AgAu3Pb (C2/c) / hybrid DFT (HSE06) / E_form 0.00 eV per atom
Hf4B2GeZn (P-6m2) / r2SCAN+SOC / density of electronic states g(E) within roughly 0.2 eV on either side of the Fermi level 0.542 states/eV per atom
tetragonal Zn2LaSbAs (#129) / AM05 (remark: doubtful: it includes the strain energy of another functional's geometry) / E_form -0.46 eV per atom
trigonal MnYCsCl6 (#163) / BLYP (remark: doubtful: it includes the strain energy of another functional's geometry) / total energy with respect to the P312-ordered phase -0.048 meV/atom
tetragonal Ga3CuNd (#107) / hybrid DFT (HSE06) / density of electronic states g(E) within roughly 0.2 eV on either side of the Fermi level 0.252 states/eV per atom / electron spin polarization in an energy window around EF -1.86 % / maximum site-projected spin moment 3.054 μB [observed: ordered moment 2.13 μB (single crystal, for Nd, 0.3 K, single-crystal neutron diffraction)]
cubic Pt6Sc2B (#225) / optB88-vdW / V/N 15.6 Å³ per atom
monoclinic Mn2CoFe3 (#12) / DFT (PBEsol) (remark: doubtful) / density of electronic states g(E) within roughly 0.2 eV on either side of the Fermi level 1.267 states/eV per atom / electron spin polarization in an energy window around EF 0.79 % / Hill shear modulus 148.2 GPa / Hill-averaged Young's modulus 358.5 GPa / maximum site-projected spin moment 1.536 μB / Poisson's ratio (Voigt–Reuss–Hill average) 0.209
InHfZr2N4 (P2/m) / hybrid DFT (HSE06) / E_form -1.15 eV per atom
cubic Ga2In2PAs3 (#216) / hybrid DFT (HSE06) / E_form -0.38 eV per atom
tetragonal CO2 (#136), under 2 GPa / rVV10 (remark: without LO-TO splitting) / ω_max(Γ) 2279 cm-1 [observed: CO2 (alpha-CO2 (cubic), Pa-3): highest zone-centre phonon 2344 cm⁻¹ (film, 65 K, infrared transmission spectroscopy)]
rhombohedral Bi2Se3 (#166), -1% [11-20] uniaxial strain / rev-vdW-DF2 / theoretical direct gap Eg,dir 0.188 eV [observed: unstrained Bi2Se3 (rhombohedral, R-3m): band gap 0.3 eV (single crystal)]
orthorhombic Al2InScN4 (#65), under 1.5 GPa / hybrid DFT (HSE06) / maximum distance from Al to its first-shell neighbors 2.174 Å / volumetric strain -0.642 %
rhombohedral Zn3Cr3O8 (#166), magnetic ordering: UUD / DFT (r2SCAN) / maximum site-projected spin moment 2.238 μB / E − E(FM start) 39.83 meV per Cr atom
ZrTe2 (P-3m1) / DFT (PBEsol) / V/N 28.5 Å³ per atom
tetragonal La2Ir4GePb3 (#115) / PET-MAD-S 1.6 (machine-learned potential) / E_form -0.35 eV per atom
monoclinic ZnMgSr4Sb4 (#8), +1.5% (001) biaxial strain, out-of-plane dimension fixed / PET-OMAD-S (machine-learned potential) / strain-induced change in total energy 4.091 meV/atom / average of the two in-plane principal stresses (tension taken as positive) 1.320 GPa